Simulation summary

monoclinic Fe2Ga3Al5 (P21, monoclinic)
functional: r2SCAN
crystal density: 4.72 g/cc
formation energy ΔEcp relative to the most competing phases: 43 meV atom⁻¹
E_coh per atom: 3.70 eV atom⁻¹
electronic density of states at the Fermi level N(EF): 0.12 per eV per atom

cubic Rb7NaGe6Si2 (Pa-3, cubic)
functional: r2SCAN
average volume per atom: 36 A^3/atom

orthorhombic NaAlTe2 (I222, orthorhombic)
functional: r2SCAN
crystal density: 3.28 g/cc
formation energy ΔEcp relative to the most competing phases: 52 meV atom⁻¹
E_coh per atom: 3.09 eV atom⁻¹

orthorhombic La2Co3 (Cmce, orthorhombic), double counting: fixed, bands: pbesol, kelvin: 600
functional: PBEsol+DMFT at 600 K with a fixed double counting
smaller of the magnetic-ion shares of the valence and conduction band edge states in DMFT, taken as 0 when no gap exists or a wide band sets it: 0.00 %

rhombohedral ZnGa2Al2As4S (R3m, rhombohedral)
functional: HSE06
theoretical smallest direct gap: 1.67 eV
crystal density: 4.37 g/cc
formation energy ΔEcp relative to the most competing phases: 6 meV atom⁻¹

monoclinic LiFe3Mo2O8 (C2/m, monoclinic)
functional: r²SCAN+U
ΔEf: -1.8 eV atom⁻¹

tetragonal Bi3O2S3 (I4/mmm, tetragonal)
functional: r²SCAN+D4
average volume per atom: 21 A^3/atom
lab value: volume = 20.31 Å³/atom (diffraction)

orthorhombic WFeSi (Pnma, orthorhombic)
functional: r2SCAN
shear elastic modulus: 105.1 GPa
Young's modulus (Y): 274 GPa

monoclinic MnAl3Ge (P21, monoclinic)
functional: r2SCAN
crystal density: 4.61 g/cc
formation energy ΔEcp relative to the most competing phases: 93 meV atom⁻¹
E_coh per atom: 3.66 eV atom⁻¹
electronic density of states at the Fermi level N(EF): 0.24 per eV per atom

triclinic Hf3S5 (P-1, triclinic)
functional: r²SCAN+rVV10
ΔEf: -1.8 eV atom⁻¹

cubic Y4ScRh6Ge6 (Im-3m, cubic)
functional: r2SCAN
net magnetic moment μ: 0.0 μ_B/atom

orthorhombic Zr3RuB4 (Pmmm, orthorhombic)
functional: r2SCAN
shear elastic modulus: 167 GPa
Young's modulus (Y): 401 GPa

IrSb2O5 (P21/c)
functional: r²SCAN+rVV10
remark: the magnetic order is undecided
maximum magnetic moment on an individual atom: 0.18 μ_B
magnetization: 0.02 T
absolute spin polarisation at the Fermi level: 28 %
energy gain of the FM state over the most stable alternative spin configuration: 0.0 meV per magnetic atom

cubic Ti2Ta5Mn (Pn-3m, cubic)
functional: r2SCAN
bulk modulus B0: 163 GPa

MoSbO4 (P-421m)
functional: HSE06
average volume per atom: 13 A^3/atom

monoclinic NbMnAuSnSi (P21/m, monoclinic)
functional: r2SCAN
ΔEf: -0.2 eV atom⁻¹

NiPd2Cd (P4/mmm)
functional: PBEsol
net magnetic moment μ: 0.2 μ_B/atom

rocksalt ThN, (100) surface plane
functional: LDA
specific surface energy: 1.4 J/m2

triclinic Y2PtSe5 (P-1, triclinic)
functional: r²SCAN+rVV10
ΔEf: -1.4 eV atom⁻¹

orthorhombic ZrAsF (Pnma, orthorhombic)
functional: r²SCAN+rVV10
theoretical Eg: 0.3 eV

TiAuP (I4/mmm)
functional: r²SCAN+rVV10
average volume per atom: 17 A^3/atom

tetragonal TeO2 (I-42d, tetragonal)
functional: optB86b-vdW
average volume per atom: 15 A^3/atom
lab value: TeO2 (P41212): volume = 14.66 Å³/atom (diffraction)

orthorhombic FeAlRh2O6 (Pmma, orthorhombic)
functional: r²SCAN+U
maximum magnetic moment on an individual atom: 3.79 μ_B
magnetization: 0.00 T
energy gain of the FM state over the most stable alternative spin configuration: -125 meV per magnetic atom

W2MoN6 (P-62m)
functional: the RPA on the bulk modulus (on r²SCAN's orbitals)
RPA bulk modulus: 347 GPa